Computed values

CaY4Se7 [Cm] was studied in GGA-PBEsol, where its calculated smallest direct gap equals 1.150 eV.
Cd1 Mg1 Te2 [P-4m2] ((001) plane strained biaxially by -1.5%) was studied in HSE, where its calculated smallest direct gap equals 2.313 eV.
Within HSE, Al1 As5 In4 [I-4m2] (lattice parameters set to In4AlP5 values) is found to have a calculated smallest direct gap of 1.457 eV.
Al2 Bi3 Ga1 [Imm2] (lattice parameters set to GaAl2Sb3 values) was studied in GW (G0W0 from r2SCAN), where its calculated smallest direct gap equals 0.469 eV.
Al1 Br8 In1 Y2 [P-1] (lattice parameters set to Y2AlInI8 values) was studied in evGW@r2SCAN, where its calculated smallest direct gap equals 5.021 eV.
Within DSH, K2AcYSe4 [P2/m] is found to have a calculated smallest direct gap of 3.793 eV.
F1 Hg1 [I4/mmm] (P = 2 GPa) was studied in mBEEF, where its calculated smallest direct gap equals 2.843 eV.
When BN (hexagonal (layered), P63/mmc) is measured, the smallest direct gap is 6.42 eV (film, 300 K, photocurrent excitation spectroscopy). h-BN [P6_3/mmc] ((0001) plane strained biaxially by -1.2%) was studied in MN15, where its calculated smallest direct gap equals 7.650 eV.